At the r2SCANh level, Ca incorporated on the Ba sublattice in hexagonal perovskite barium nickelate (site fraction 1/6) shows a calculated widest gap near the Fermi level of 2.853 eV and a calculated gap between filled and empty levels of 2.853 eV.
According to DFT (r2SCAN), Ti incorporated on the Sn sublattice in stannite copper zinc tin sulfide (site fraction 1/5) has a calculated widest gap near the Fermi level of 0.693 eV and a calculated gap between filled and empty levels of 0.693 eV.
According to r2SCAN-L, a neutral I-on-Br antisite (5-fold site) in Cs2ThBr5I (space group I4mm) (36-atom cell) has a calculated widest gap near the Fermi level of 3.701 eV and a calculated gap between filled and empty levels of 3.701 eV.
At the DFT (PBEsol) level, AlB5N6 (space group C2, #5) shows a calculated widest gap near the Fermi level of 3.537 eV and a calculated gap between filled and empty levels of 3.537 eV.
At the r2SCAN+rVV10 level, Ge incorporated on the C sublattice in Tl3CO3F (space group P63/m, #176) (site fraction 1/4) shows a calculated widest gap near the Fermi level of 2.624 eV and a calculated gap between filled and empty levels of 2.624 eV.
According to hybrid DFT (HSE06), Si incorporated on the As sublattice (next to 3 Ga and 1 In) in InGa3As3Sb (space group P3m1, #156) (site fraction 1/12) has a calculated widest gap near the Fermi level of 0.283 eV and a calculated gap between filled and empty levels of 0.000 eV.
According to mTASK, Co incorporated on the Li sublattice (site 2 of 2) in Li2ScRhO4 (space group P2/m, #10) (site fraction 1/8) has a calculated widest gap near the Fermi level of 0.908 eV and a calculated gap between filled and empty levels of 0.067 eV.
At the r2SCANh level, Sn substituting for Ge (site 1 of 2) in gamma-GeSe (space group P63mc) (1 in 16) shows a calculated widest gap near the Fermi level of 0.484 eV and a calculated gap between filled and empty levels of 0.484 eV. Measurements on GeSe (P63mc) find an optical gap of 0.5 eV (nanostructure, doped, 295 K, synchrotron FTIR absorbance).
According to DD-r2SCANH, Pb incorporated on the Al sublattice in Y2InAlN4 (space group Pm, #6) (site fraction 1/4) (remark: doubtful) has a calculated widest gap near the Fermi level of 0.805 eV.
At the DFT (r2SCAN) level, P incorporated on the O sublattice (5-fold site) in orthorhombic lanthanum scandate (space group Pnma, #62) (P doping level: 4.17%) shows a calculated widest gap near the Fermi level of 2.192 eV and a calculated gap between filled and empty levels of 0.849 eV. In the lab, undoped LaScO3 (Pnma) shows a band gap of 6.0 eV (onset of optical conductivity).
According to DFT (r2SCAN), a neutral Na-on-Ba antisite defect in NaBa4B3N6 (space group Im-3m, #229) (supercell of 28 atoms) has a calculated widest gap near the Fermi level of 2.595 eV and a calculated gap between filled and empty levels of 0.000 eV.
According to DFT (r2SCAN), P substituting for S (site 2 of 2) in Cu2B2S3Se (space group C2) (1 in 12) has a calculated widest gap near the Fermi level of 1.515 eV and a calculated gap between filled and empty levels of 0.000 eV.